Simulation summary

ScRhCuAl (space group F-43m, #216) by PET-OMAD-S (machine-learned potential) → volume per atom 15 A^3/atom
Cu2CdGeSeTe3 (space group Cm, #8), (001)-plane biaxial strain: +0.75% by PBEsol → average DOS within approximately ±0.2 eV of the Fermi level 0.055 states/eV per atom, E_strain 0.568 meV/atom, mean in-plane normal stress in the tension-positive convention 0.453 GPa
LaSn2 (space group P-3m1, #164), in the SrSn2 lattice by PBEsol → average nearest-neighbor distance ⟨d_NN⟩ 3.049 Å, mean distance d_avg of the 6 nearest atoms from the La site 3.334 Å
BiGaO2S (space group P4mm, #99) by SevenNet-l3i5+D3(BJ) (machine-learned potential) → elastic tensor component C44 25.31 GPa, Voigt-Reuss-Hill Poisson ratio ν_VRH 0.324, longitudinal sound velocity v_l (polycrystalline) 4.458 km s⁻¹, polycrystalline transverse sound velocity 2.277 km s⁻¹, Debye temperature from elastic constants 301.4 K
Mg2PtSn (space group P6_3/mmc, #194) by r2SCAN → volume per atom 19 A^3/atom
Pt2Cu2InSn (space group I4mm, #107) by LDA (remark: doubtful: it includes the strain energy of another functional's geometry) → ΔE_f -0.3 eV per atom
ZnPb2Br5Cl (space group Cm, #8) by PBEsol → lowest zone-center optical phonon frequency (negative if imaginary) 30.72 cm^-1, ⟨ε_∞⟩ 4.926, n_avg (long-wavelength limit, mean over directions) 2.219
ScHfZnCd (space group P4mm, #99), in the ScHfZnIn lattice by PBEsol → average DOS within approximately ±0.2 eV of the Fermi level 0.806 states/eV per atom, average v_F 3.140 10⁵ m/s, ħω_p (directional average) 3.697 eV, ab-plane unscreened plasma frequency 3.591 eV, unscreened plasma frequency along c 3.901 eV, ρ_0λ averaged over transport directions 15.21 10⁻¹⁶ Ω m²
Sc2AlF9 (space group P-3m1), -0.8% biaxial strain in the (0001) plane by r²SCAN+D3(BJ)-ATM → E_strain 0.694 meV/atom, mean in-plane normal stress in the tension-positive convention -0.952 GPa
CuInSSe (space group I2_12_12_1, #24), uniaxial [001] strain of -2.25% by B3PW91 → volume per atom 23 A^3/atom
TaMoRu4Rh2 (space group P4/mmm) by PBEsol → elastic tensor component C33 445.2 GPa, elastic tensor component C44 233.4 GPa, Voigt-Reuss-Hill Poisson ratio ν_VRH 0.271, longitudinal sound velocity v_l (polycrystalline) 6.367 km s⁻¹, polycrystalline transverse sound velocity 3.567 km s⁻¹, Debye temperature from elastic constants 490.0 K
SnSiGe2 (space group Pm, #6), +2% strain along [010], no Poisson relaxation by PBEsol (remark: without LO-TO splitting) → highest-frequency Γ mode without LO–TO splitting 369 cm^-1
Au2Zn4GeSi (space group P-6m2, #187) by r²SCAN+D3(BJ) (remark: doubtful) → average DOS within approximately ±0.2 eV of the Fermi level 0.419 states/eV per atom
Heusler MnPd2Sn by PBEsol → net magnetic moment μ 1.0 Bohr magnetons per atom; vs lab value: saturation moment per atom = 1.058 μB (saturation magnetisation)
InAl4SbAs4 (space group Imm2, #44), (001)-plane biaxial strain: +1.5% by PBEsol → E_strain 3.177 meV/atom, mean in-plane normal stress in the tension-positive convention 1.334 GPa
Ta3Nb2Rh (space group P4/mmm, #123) by PBEsol → lowest zone-center optical phonon frequency (negative if imaginary) 73.49 cm^-1, ρ_ph(300 K) in the ab plane 15.90 micro-ohm cm, phonon resistivity ρ_ph parallel to c at T = 300 K 33.03 micro-ohm cm, λ 0.633, electron MFP at 300 K 5.359 nm